First-principles data

compound	space group	case	theory	cell volume per atom [Å³/atom]	measured
Ni$_4$ScTi	No. 216	-	r2SCAN+rVV10	12.7	-
α-rhombohedral B	-	-	HSE12s	7.1	volume = 7.32 Å³/atom (diffraction)
TiFeCoGa	F-43m	-	vdW-DF2	13.0	-
Al$_2$BGaP$_4$	No. 156	-	PET-MAD-S 1.6 (machine-learned potential)	18.2	-
CoSiY	No. 129	-	OFR2	17.0	-
SrNbNO2	P4mm	-	SevenNet-l3i5 (machine-learned potential)	14.4	-
GaHgI	No. 156	-	r2SCAN+rVV10	31.4	-
BiGaK$_2$O$_4$	No. 10	-	vdW-DF3-opt2	14.9	-
Cd$_2$PbSSe$_2$	No. 8	-	MS1	31.1	-
Mg2PtPd	Cmmm	-	DFT-HSE06	15.6	-
B$_2$O$_6$PbSn	No. 148	ε_[0001] = +3%, uniaxial	optPBE-vdW	12.7	-
Cs$_3$MoNaO$_8$W	No. 156	-	PET-OMAD-S (machine-learned potential)	20.2	-
Ga2AlPSb2	I-4m2	-	PET-OMat-S (machine-learned potential)	21.5	-
H$_6$RhY	No. 166	-	GAM	8.6	-
CdMg$_2$S$_5$Zn$_2$	No. 160	-	DFT-r2SCAN	21.9	-
BBr$_3$	No. 176	under an applied pressure of 3 GPa	PET-OMAD-S+D3(BJ) (machine-learned potential)	23.1	BBr3 (P63/m) at ambient pressure: volume = 30.65 Å³/atom (diffraction)